Computed values

crystal	symmetry	system	method	result	lab value
AlNbO4	P2/c	-	DFT-PBEsol	effective mass of electrons 1.34 m0	-
Rh4Sb4SeS3	R3	-	HSE03	theoretical Eg^dir 1.599 eV	-
Ca4Sn2S3O5	Pm	-1% biaxial strain in the (001) plane	PBE0-1/3	theoretical Eg^dir 3.225 eV	-
FeIn5	I4/mcm	-	PET-OMat-S (machine-learned potential)	bulk modulus K 44 GPa	-
Ca3SiO	Pnma	at 4.5 GPa	DFT-HSE06	maximum distance from Si to its first-shell neighbors 3.472 Å; relative volume variation -6.069 %	-
C8H4N2S2	P2_1/c	at 3 GPa	r2SCAN+D4	mean atomic volume 10 Å^3/atom	C8H4N2S2 (P21/c) at ambient pressure: volume 11.69 Å³/atom (153 K, diffraction)
2H-MoTe2	P63/mmc	-	HISS	theoretical band gap Eg 1.2 eV	band gap 1.0 eV (2H, indirect, bulk)
Mg3IrO6	R-3	+2% biaxial strain in the (0001) plane, other dimensions held	DFT-r2SCAN	average nearest-neighbour interatomic distance 1.972 Å; d_min(Mg–first shell) 2.030 Å; maximum distance from Mg to its first-shell neighbors 2.219 Å	-